crystal  space group  system  functional  remark  result  measured
wurtzite GaAs  P63mc  (10-10) surface, 3.4 Å film  HSE06@PBE  -  electron affinity 3.13 eV  GaAs (F-43m): electron affinity = 4.07 eV (300 K)
triclinic NbTa5CN2  P1, #1  -  DFT (PBE)  -  mean distance from C to its 6 nearest neighbours 2.176 Å  -
GaInO3  R-3  -  DFT (PBEsol)  -  calculated band gap 1.32 eV  GaInO3 (β-Ga2O3 type, C2/m): band gap = 3.3 eV (approximate)
C49 zirconium disilicide(001)  -  11.0 Å thin film  PBE+rVV10L  doubtful: it includes the strain energy of another functional's geometry  surface energy 1.72 J/m²  -
Na3PS4  I-43m  -  PBE+D3(BJ)  -  calculated smallest direct gap 2.202 eV  Na3PS4 (P-421c): band gap = 4.05 eV (powder, UV-vis diffuse reflectance)
tetragonal Mn2CaGe2(100)  I4/mmm, #139  7.9 Å thin film  CHGNet 0.3.0 (machine-learned potential)  -  surface energy 0.90 J/m²  -
SnGe3  R3m  (11-20) surface, 4.2 Å film, hydrogen-capped  DFT (PBEsol)  -  surface energy relative to the bulk and H2 molecules 0.351 J/m²  -
rhombohedral dicalcium nitride (Ca2N)  R-3m, #166  (11-20) surface, 8.9 Å thin film  DFT (r2SCAN)  -  mean distance to the nearest neighbour 2.287 Å; distance between the film's outermost nuclei 7.113 Å; shortest distance between two atoms 2.202 Å  -
rhombohedral Al2SbP(11-20)  R3m, #160  8.2 Å thin film  hybrid DFT (HSE06)  -  calculated smallest direct gap 1.857 eV  -
B2 cesium iodide(110)  -  15.9 Å thin film  PBE0@PBE  -  electron affinity 0.86 eV  CsI (Pm-3m): electron affinity = 0.1 eV
hexagonal lithium iodide(10-10)  -  11.9 Å thin film  DFT (PBE)  -  electron affinity 2.17 eV  LiI (Fm-3m): electron affinity = 1.4 eV
orthorhombic TiHf3Si2Ge2  Fmmm, #69  -  PET-OMat-S (machine-learned potential)  -  highest zone-centre vibration of the computed cell 343.1 cm⁻¹; energy of mixing from Ti2SiGe and Hf2SiGe in the Pmmm structure 15.96 meV/atom  -